Computed values

With MS1, we obtain for Ga3InP3Sb in P3m1, #156 a volume of 23.9 Å³/atom.
Calculations on Zn3CdSeTe3 in Amm2, #38 (+0.5% (010) biaxial strain) with r2SCAN yield a volume of 28.8 Å³/atom.
Calculations on I3F in Cmc21, #36 with HSE06+D3 yield a volume of 39.1 Å³/atom.
With r2SCAN, we obtain for PdCs2F6 in P-3m1, #164 (at a pressure of 10 GPa) a volume of 15.0 Å³/atom. Experiment gives PdCs2F6 (Fm-3m) at ambient pressure a volume of 20.25 Å³/atom (diffraction).
Calculations on SnO2 in Ibam, #72 with rMS-RPBEl yield a volume of 17.8 Å³/atom. Experiment gives SnO2 (P42/mnm) a volume of 11.91 Å³/atom (diffraction).
Calculations on Al2GaPAs2 in I-4m2, #119 (+1% strain applied along the [001] axis) with PET-MAD-S 1.6 (machine-learned potential) yield a volume of 22.2 Å³/atom.
Calculations on Si in Ia-3 (at 4.5 GPa) with r2SCAN yield a volume of 17.5 Å³/atom. Experiment gives Si (Ia-3) at ambient pressure a volume of 18.26 Å³/atom (diffraction).
With PET-MAD-S 1.6 (machine-learned potential), we obtain for FrK3I4 in Cmmm a volume of 49.6 Å³/atom.
With r2SCAN, we obtain for Pt2W in Immm, #71 (-0.75% strain applied along the [100] axis) a volume of 15.1 Å³/atom.
With HSE12s, we obtain for MoIr3 in P63/mmc a volume of 14.0 Å³/atom. Measurements on it find a volume of 14.29 Å³/atom (diffraction).
With r2SCAN, we obtain for PdMnTiZr in P4mm, #99 a volume of 15.7 Å³/atom.
Calculations on chalcopyrite SnZnSb2 (+0.75% (110) biaxial strain) with r2SCAN yield a volume of 31.9 Å³/atom.